* cubic Ta2WOs (space group Fm-3m): PBEsol resistivity ρ at 300 K 8.3 uOhm cm
* tetragonal MgNi2Si2 (space group I4/mmm): r2SCAN resistivity ρ at 300 K 15.1 uOhm cm
* γ-TiAl: PBEsol resistivity ρ at 300 K 19.3 uOhm cm [experiment: TiAl (phase not stated): resistivity 48.5 μΩ cm (fused sample)]
* cubic LuRh2In (space group Fm-3m): r2SCAN resistivity ρ at 300 K 10.7 uOhm cm
* Heusler LuPd2Sn: r2SCAN resistivity ρ at 300 K 41.8 uOhm cm [experiment: resistivity 64.4 μΩ cm (polycrystal, 300 K, ac van der Pauw four-probe)]
* Heusler MgPd2In: PBEsol resistivity ρ at 300 K 6.4 uOhm cm
* tetragonal AuTl2 (space group I4/mcm): r2SCAN resistivity ρ at 300 K 46.0 uOhm cm
* La2OsN4 (space group I4/mmm): r2SCAN resistivity ρ at 300 K 36.2 uOhm cm
* theta-CuGa2 (space group P4/mmm): r2SCAN resistivity ρ at 300 K 7.3 uOhm cm
* cubic Ca3SnH (space group Pm-3m): r2SCAN resistivity ρ at 300 K 26.2 uOhm cm
* rhombohedral ScTiH3 (space group R3m): r2SCAN resistivity ρ at 300 K 44.4 uOhm cm
* CaMg2Pd2 (space group I4/mmm): r2SCAN resistivity ρ at 300 K 6.2 uOhm cm
* tetragonal CoNiSi4 (space group P4/mmm): PBEsol resistivity ρ at 300 K 6.9 uOhm cm
* hexagonal ZrNbB4 (space group P6/mmm): r2SCAN resistivity ρ at 300 K 6.6 uOhm cm
* trigonal AcAlSi2 (space group P-3m1): PBEsol resistivity ρ at 300 K 25.9 uOhm cm
* hexagonal Ta2CP (space group P63/mmc): PBEsol resistivity ρ at 300 K 14.3 uOhm cm